{"compound": "orthorhombic ruthenium sesquisilicide", "method": "rev-vdW-DF2", "volume [Å³ per atom]": 13.9, "lab value": "volume 13.45 Å³/atom (diffraction)"}
{"compound": "VMoO5", "space_group": "P4/n", "method": "r²SCAN+U+rVV10", "lattice constant a [Å]": 6.552, "lattice constant c [Å]": 4.127, "lab value": "a = 6.608, c = 4.265 Å (diffraction)"}
{"compound": "FeCr2O4", "space_group": "Fd-3m", "method": "hybrid DFT (HSE06)", "formation energy [eV per atom]": -2.19, "lab value": "formation enthalpy -1461.5 kJ/mol (298 K)"}
{"compound": "NiB", "space_group": "Cmcm", "method": "DFT (PBE)", "lattice constant a [Å]": 2.947, "lattice constant b [Å]": 7.363, "lab value": "a = 2.93 Å (oC8, on the paper's own axes)"}
{"compound": "orthorhombic yttrium orthoferrite", "space_group": "Pnma, orthorhombic", "method": "optB86b-vdW", "remark": "in its own antiferromagnetic order", "magnetic moment [μB per atom]": 0.00}
{"compound": "wurtzite GaN", "space_group": "P63mc", "system": "on the r2SCAN+D4 structure", "method": "DFT (r2SCAN)", "remark": "of the electrons alone, at long wavelengths", "refractive index": 2.32, "birefringence": 0.0342, "lab value": "refractive index 2.33 (hexagonal, at 1240 nm, at 1 eV)"}
{"compound": "EuGa₂Se₄", "space_group": "Fddd, orthorhombic", "method": "PBE+D3", "spin moment of Eu [μB]": 6.83}
{"compound": "1T-vanadium diselenide", "method": "vdW-DF3-opt2, Reuss's bound, as under hydrostatic pressure", "bulk modulus [GPa]": 38, "lab value": "bulk modulus 46.5 GPa (1T trigonal, 300 K, high-pressure powder x-ray diffraction)"}
{"compound": "double perovskite CaO₆Sr₂W", "space_group": "P2₁/c, monoclinic", "method": "r²SCAN0", "theoretical band gap [eV]": 5.79, "lab value": "band gap 3.6 eV (powder, diffuse reflectance)"}
{"compound": "PbSiO3", "space_group": "P2/c", "method": "hybrid DFT (HSE06)", "formation energy [eV per atom]": -2.23, "lab value": "formation enthalpy -273.83 kcal/mol (alamosite)"}
{"compound": "NaI", "space_group": "Fm-3m", "method": "PBE+D3", "formation energy [eV per atom]": -1.31, "lab value": "formation enthalpy -287.7 kJ/mol (compiled standard enthalpy)"}
{"compound": "CsLaO₁₂P₄", "space_group": "P2₁, monoclinic", "method": "revPBE", "volume [Å³ per atom]": 17.5, "lab value": "volume 16.23 Å³/atom (293 K, diffraction)"}